rock-salt scandium monosulphide in Fm3̄m by DFT-PBEsol → V/N 17.0 Å³ per atom [experiment: volume = 17.23 Å³/atom (diffraction)]
MoSSe in P6̄m2, -1.6% strain applied along the [11̄00] axis by PBE+D3(BJ) → strain energy per atom 3.122 meV/atom, uniaxial stress (tension positive) -3.288 GPa
ordered GaP₀.₅Sb₀.₅ in P4̄m2, (001) in-plane biaxial strain of +2.4% by CHGNet 0.3.0+D3(BJ) (machine-learned potential) → strain energy per atom 2.467 meV/atom, avg. in-plane stress (+ = tension) 0.617 GPa
Al3B3N5P in Cm by PET-MAD-S 1.6 (machine-learned potential) → V/N 10.5 Å³ per atom
TiSiC₂ in P3m1, (0001) in-plane biaxial strain of +2.4% by RPBE → harmonic mean of the directional hole effective masses 0.409 m_0, strain energy per atom 11.88 meV/atom, avg. in-plane stress (+ = tension) 6.719 GPa
In₃Sb₂As in C222₁ by r²SCAN+D4 (remark: doubtful: it includes the strain energy of another functional's geometry) → energy relative to the ordered I4̄m2 structure -7.018 meV/atom
LiRhIn2 in Fm-3m by DFT-PBEsol → V/N 16.7 Å³ per atom
tetragonal strontium cobalt tungstate by DFT (LDA) → net spin moment 0.10 μB per atom
tetragonal perovskite monostrontium ruthenate in I4/mcm, -1.2% strain applied along the [100] axis by DFT (r2SCAN) → c 8.016 Å, crystal density 6.480 g/cc, average distance from each atom to its closest neighbor 2.098 Å, minimum first-shell distance around Ru 1.977 Å, longest center-to-vertex distance in the Ru coordination polyhedron 2.004 Å, mean ε_trans 0.365 % [experiment: unstrained SrRuO3 (orthorhombic, Pnma): density = 6.484 g/cm³]
YInGa₂N₄ (yttrium indium gallium nitride) in P2/m by HSE06@PBE (remark: doubtful: the step to a band edge, which was taken from another method's bands, may not hold here) → theoretical energy gap 1.22 eV
cadmium dichloride (CdCl₂) in P3̄m1 by PBE0@PBE → theoretical lowest direct band-gap energy E_dir 5.713 eV [experiment: CdCl2 (R-3m): band gap = 6.4 eV (single crystal, near-normal-incidence reflectance)]
BaSrSnZrO6 in Pmmm by DFT (r2SCAN) → V/N 14.1 Å³ per atom
Y₃AlIn₂N₆ (yttrium aluminum indium nitride) in P31m by HSE06@PBE → theoretical energy gap 1.72 eV
intermetallic TiV in Pm3̄m by DFT-PBE (remark: doubtful) → formation enthalpy 0.12 eV per atom
Ti₂HfO₅ (titanium hafnium oxide) in Cm, (001) in-plane biaxial strain of +2.4%, no out-of-plane cell relaxation by DFT-PBE (remark: doubtful: it includes the strain energy of another functional's geometry) → strain energy per atom -4.572 meV/atom
WMoTe4 in P-6m2, -1.6% biaxial strain in the (0001) plane by rev-vdW-DF2 → avg. in-plane stress (+ = tension) -2.541 GPa
MnFeGe₂ (manganese iron germanide) in P2₁, -1.6% strain applied along the [100] axis by DFT-PBE → V/N 13.0 Å³ per atom
sodium tetrathioantimonate (Na₃SbS₄) in I4̄3m, +2% strain applied along the [111] axis by HSE06@PBE → theoretical energy gap 2.96 eV
cubic dimagnesium stannide by AM05 → minimum optical phonon frequency ω_min at the Γ point (imaginary modes negative) 190.4 cm-1
PtPd₂NiSi₄ (platinum palladium nickel silicide) in Pm by PET-OMat-S (machine-learned potential) → polycrystalline shear modulus in the Voigt-Reuss-Hill approximation 58.62 GPa, VRH-averaged elastic modulus E 156.2 GPa, Poisson's ratio ν_H in the Hill approximation 0.332, longitudinal sound velocity v_l (polycrystalline) 5.292 km/s, S-wave velocity of the polycrystalline material 2.653 km/s, Debye temperature from elastic constants 363.9 K
KLi6Sc in R-3m by DFT-PBEsol → crystal density 0.961 g/cc, average distance from each atom to its closest neighbor 3.001 Å, unit-cell edge length a 4.807 Å, c 32.55 Å, ⟨d⟩ from the K site to its 8 NNs 3.743 Å
intermetallic NiPt in P2, +0.8% strain applied along the [001] axis by MACE-MPA-0 (machine-learned potential) → V/N 13.6 Å³ per atom
dibismuth tritelluride (Bi₂Te₃), free-standing 2D crystal, +1% equibiaxial in-plane strain by PET-OMat-S+D3(BJ) (machine-learned potential) (remark: without LO-TO splitting) → highest Γ-point phonon frequency 143 cm-1
Al₃PAs₂ in P3m1 by r²SCAN+D3(BJ) → formation enthalpy -0.64 eV per atom